## MoWO$_{6}$ in P4mm, +0.8% uniaxial strain parallel to [100]
MACE-MPA-0 (machine-learned potential) results
volume per atom: 14.6 Å^3/atom

## LaPd5 in P6/mmm
DFT-PBE results
remark: doubtful: the average over energy may be far from the value at the Fermi level itself, and can even change the other way
near-Fermi-level density of states (DOS, window half-width ≈ 0.2 eV): 0.796 states/eV per atom

## GeSiN2O in P21, -1.2% biaxial strain in the (001) plane
DFT-PBEsol results
ΔE vs. the undeformed cell: 2.927 meV atom⁻¹
mean in-plane stress (negative in compression): -2.980 GPa

## NbTiN$_{2}$ in P2/m
DFT-r2SCAN results
minimum Nb–neighbor distance d$_{min}$: 2.191 Å

## Ba3SrTa2O9 in P63/mmc
DFT-PBEsol results
remark: doubtful
effective mass of electrons: 1.25 m_0

## PbBr$_{2}$ in Cmce, +1% equibiaxial strain in (001), other strain components zero
GW (G₀W₀@PBE) results
calculated E$_{g}$ (direct): 3.821 eV
expt.: unstrained PbBr2 (Pnma): band gap 4.1 eV (8 K, two-photon excitation spectroscopy)

## Hf$_{2}$CaSrO$_{6}$ in Imm2
PBE+U results
remark: doubtful
m$_{h}$* (harmonic average over directions): 2.148 m_0

## calcite-type LuBO$_{3}$, -2% biaxial strain parallel to (0001)
DFT-PBEsol results
volume per atom: 11.1 Å^3/atom
expt.: unstrained LuBO3 (R-3c): volume 11.31 Å³/atom (diffraction)